DFT results

rev-vdW-DF2 predicts that VSbO3 (P4mm) (remark: not the ground state) has a DOS within ~0.4 eV of E_F of 0.548 states/eV per atom and a largest local spin magnetic moment μ_spin of 1.224 μ_B.
HSE06@PBE predicts that rock-salt CsF (Fm-3m) ((001) biaxial strain, ε = +1%) has a theoretical smallest valence-to-conduction band gap at the same k-point of 7.650 eV.
vdW-DF predicts that SnO (F-43m) has a formation enthalpy of -1.05 eV atom⁻¹. In the lab, SnO (P4/nmm) shows a formation enthalpy of -280.7 kJ/mol (298 K).
DFT-PBE predicts that TiSi2O6 (C222) has a theoretical smallest valence-to-conduction band gap at the same k-point of 4.151 eV.
PBE+D3(BJ) predicts that ZrTe2 (P-3m1) (+2.25% biaxial strain in (0001), no Poisson relaxation) has an average nearest-neighbour interatomic distance of 2.904 Å, a shortest Te–X distance (X in the first shell) of 2.904 Å and a longest center-to-vertex distance in the Te coordination polyhedron of 2.904 Å.
HSE06@PBE predicts that GeSe2 (I-42d) has a theoretical band gap of 2.45 eV. Measurements on GeSe2 (amorphous) find an optical gap of 2.18 eV (298 K, Tauc gap).
PET-MAD-S 1.6 (machine-learned potential) gives BaSrPb6 (Fm-3m) a formation enthalpy of -0.45 eV atom⁻¹.
DFT-PBEsol gives an ultrathin sheet of ordered PtS0.5Se1.5 (-1% in-plane biaxial strain) (remark: doubtful) an electron affinity χ of 4.21 eV.
PET-OMat-S (machine-learned potential) predicts that TiWO5 (Pm) (+2% biaxial strain in (001), no Poisson relaxation) has an energy difference ΔE with respect to the unstrained lattice of 15.41 meV atom⁻¹ and a direction-averaged in-plane stress σ_ip (positive for tension) of 9.573 GPa.
DFT (LDA) predicts that Sc2Ge2Te5 (P-3m1) (-1% biaxial strain in the (0001) plane) (remark: without LO-TO splitting) has a maximum zone-center phonon frequency (no LO-TO splitting) of 254 cm⁻¹.
DFT-PBEsol predicts that ScAl2GaO6 (R3) has an electron effective mass m* of 0.44 m0.
PW91 predicts that ordered Hf0.5Ti0.5O2 (P-421m) (+1% [100] uniaxial strain) has a hole effective mass m_h* harmonically averaged over directions of 2.841 m0.
DFT-PBEsol predicts that HfWO4 (P4/mmm) has a density of 11.59 g/cm^3, an average nearest-neighbour interatomic distance of 2.132 Å, a lattice parameter a of 3.542 Å, a c lattice constant of 4.869 Å and a ⟨d⟩ from the W site to its 4 NNs of 2.123 Å.
DFT-PBEsol predicts that Pt5Co3Al8 (Pmmm) has an atomic volume of 13.2 A^3/atom.
PBEsol+U gives rutile TiO2 a theoretical band gap of 2.22 eV. In the lab, it shows a band gap of 3.1 eV (rutile, nominal reported gap).
DFT (r2SCAN) gives Pb2Si (Imm2) a DOS within ~0.2 eV of E_F of 0.168 states/eV per atom.
DFT (r2SCAN) predicts that Ge2ZrSiO6 (Amm2) has a density of 4.699 g/cm^3, an average nearest-neighbour interatomic distance of 1.808 Å, a lattice parameter a of 7.051 Å, a b lattice parameter of 5.688 Å, a c lattice constant of 6.353 Å and a ⟨d⟩ from the Si site to its 6 NNs of 2.022 Å.
SevenNet-l3i5 (machine-learned potential) predicts that MgVPCl (P4/mmm) ((001) biaxial strain, ε = -0.75%) (remark: doubtful: it relaxed to a cell whose proportions differ from the given one's by over 8%) has an atomic volume of 18.7 A^3/atom.
rev-vdW-DF2 predicts that SrPd2Si2 (I4/mmm) has a DOS within ~0.2 eV of E_F of 0.579 states/eV per atom.
HSE06@PBE predicts that an ultrathin sheet of ordered HfSe1.5S0.5 has an electron affinity χ of 4.70 eV.
DFT-PBE gives Ba2ZrTiO6 (Pmm2) (remark: doubtful: it includes the strain energy of another functional's geometry) a formation enthalpy of -3.16 eV atom⁻¹.
LDA (VWN) gives Ga2AlN3 (P3m1) (+3% [11-20] uniaxial strain) a hole effective mass m_h* harmonically averaged over directions of 0.485 m0.
PBE0@PBE predicts that ordered Ge0.375Si0.625 (Cm) (+1.5% [100] uniaxial strain, lateral dimensions fixed) has a theoretical band gap of 1.55 eV.
DFT-PBEsol gives cubic SrZrO3 (Pm-3m) (at 7.5 GPa) an electron effective mass m* of 0.46 m0.
r2SCAN+D4 gives monoclinic KO3Cl (sheared by +2.25% between the [100] and [010] axes) an ε(0) of 4.4. Experimentally, unstrained KO3Cl (P21/m) has a static permittivity of 5.1 (295 K, dielectric measurement at 2 MHz).
DFT-PBEsol predicts that rock-salt InN (Fm-3m) (+1.6% [001] uniaxial strain, lateral dimensions fixed) (remark: doubtful) has a DOS within ~0.2 eV of E_F of 0.031 states/eV per atom.
LAK predicts that CdZnHf4O10 (Amm2) (remark: doubtful) has a hole effective mass m_h* harmonically averaged over directions of 2.525 m0.
MACE-MPA-0 (machine-learned potential) predicts that TaNbMo2Al12 (Pmmm) (remark: without LO-TO splitting) has a maximum zone-center phonon frequency (no LO-TO splitting) of 371 cm⁻¹.
HSE06@PBE gives ordered In0.5Al1.5O3 (R3) (+2% biaxial strain in (0001), no Poisson relaxation) a theoretical smallest valence-to-conduction band gap at the same k-point of 5.151 eV.
DFT-PBE gives In2GaAlO6 (P-6m2) (+1.6% uniaxial strain along [0001], other dimensions held) (remark: doubtful) a hole effective mass m_h* harmonically averaged over directions of 2.027 m0.
PBE+U predicts that MgEu2Hg2 (P4/mbm) has a lattice parameter a of 8.052 Å and a c lattice constant of 4.791 Å.
PET-OMat-S (machine-learned potential) gives Ga2AlAs3 (Imm2) (+1.6% [010] uniaxial strain, lateral dimensions fixed) a lowest zone-center optical phonon frequency (negative if imaginary) of 77.15 cm⁻¹.